First-principles data

When HfCo (Pm-3m) is measured, the formation enthalpy is -85.7 kJ/mol (by direct synthesis calorimetry). r2SCAN meta-GGA gives HfCo (space group Cmcm) a heat of formation of -0.33 eV per atom.

r2SCAN+rVV10 predicts that LiTl2SbS4 (space group I-4) has a heat of formation of -0.55 eV per atom.

r2SCAN+rVV10 predicts that Po<sub>2</sub>Se<sub>3</sub> (space group C2/m) has a heat of formation of -0.05 eV per atom.

r2SCAN meta-GGA gives MgTiNiRh (space group F-43m) a heat of formation of -0.52 eV per atom.

r2SCAN meta-GGA predicts that Na<sub>2</sub>PuAlH<sub>8</sub> (space group P2/m) has a heat of formation of -0.30 eV per atom.

r2SCAN+rVV10 gives PdGa<sub>2</sub>Br<sub>8</sub> (space group C2/m) a heat of formation of -0.77 eV per atom.

r2SCAN+U gives ZnV<sub>3</sub>O<sub>8</sub> (space group P2<sub>1</sub>/m) a heat of formation of -2.24 eV per atom.

r2SCAN meta-GGA gives CePa<sub>3</sub>N<sub>4</sub> (space group Cmmm) a heat of formation of -1.78 eV per atom.

r2SCAN meta-GGA predicts that CaScIn<sub>2</sub> (space group Fm-3m) has a heat of formation of -0.49 eV per atom.

r2SCAN meta-GGA predicts that Sr<sub>2</sub>Np<sub>2</sub>N<sub>5</sub> (space group Ima2) has a heat of formation of -1.31 eV per atom.

r2SCAN+rVV10 predicts that PuSbOS2 (space group P21/m) has a heat of formation of -1.76 eV per atom.

r2SCAN meta-GGA predicts that Sc<sub>14</sub>ZrTi (space group Amm2) has a heat of formation of 0.02 eV per atom.

r2SCAN meta-GGA predicts that Zr<sub>5</sub>Sn<sub>3</sub>N (space group P6<sub>3</sub>/mcm) has a heat of formation of -0.95 eV per atom.

r2SCAN meta-GGA predicts that AgPdV<sub>2</sub>S<sub>4</sub> (space group P-3m1) has a heat of formation of -0.81 eV per atom.

r2SCAN meta-GGA predicts that GdBi<sub>3</sub>V<sub>4</sub>O<sub>16</sub> (space group C222) has a heat of formation of -2.40 eV per atom.

r2SCAN+rVV10 gives Rb2PaOCl5 (space group I4mm) a heat of formation of -2.50 eV per atom.

r2SCAN+U+rVV10 gives TlCoVCl<sub>6</sub> (space group C2) a heat of formation of -1.26 eV per atom.

r2SCAN meta-GGA predicts that Pd<sub>4</sub>CuAu (space group P4/mmm) has a heat of formation of -0.07 eV per atom.

r2SCAN meta-GGA gives AgZnAl<sub>2</sub> (space group P2/m) a heat of formation of 0.01 eV per atom.

r2SCAN meta-GGA gives Cu<sub>2</sub>CdMnS<sub>4</sub> (space group I-42m) a heat of formation of -0.59 eV per atom.

r2SCAN meta-GGA predicts that K<sub>2</sub>MgHgF<sub>6</sub> (space group Fm-3m) has a heat of formation of -2.85 eV per atom.

r2SCAN meta-GGA predicts that La7CoAu2 (space group C2/c) has a heat of formation of -0.31 eV per atom.

r2SCAN+rVV10 gives monoclinic K2Pa2USe6 (space group C2/m, #12) a heat of formation of -1.59 eV per atom.

r2SCAN+rVV10 predicts that C<sub>16</sub>H<sub>18</sub>O<sub>6</sub> (space group P-1) has a heat of formation of -0.35 eV per atom.

r2SCAN+rVV10 predicts that CsAgSnBr<sub>6</sub> (space group P312) has a heat of formation of -0.96 eV per atom.

r2SCAN meta-GGA gives RaLaF5 (space group C2/c) a heat of formation of -4.32 eV per atom.

r2SCAN meta-GGA gives Sr<sub>2</sub>NiGa<sub>7</sub> (space group P-4m2) a heat of formation of -0.44 eV per atom.

r2SCAN meta-GGA gives LuAgO2 (space group P63/mmc) a heat of formation of -2.47 eV per atom.

r2SCAN meta-GGA gives Fe<sub>7</sub>Co (space group C2/m) a heat of formation of -0.06 eV per atom.

r2SCAN meta-GGA gives Mg7Pd2Zn2 (space group C2/m) a heat of formation of -0.35 eV per atom.

r2SCAN meta-GGA predicts that Hf<sub>5</sub>Ti<sub>5</sub>Ge<sub>6</sub> (space group Amm2) has a heat of formation of -0.80 eV per atom.

r2SCAN meta-GGA gives Ca2MgNi4Ge3 (space group P-4m2) a heat of formation of -0.46 eV per atom.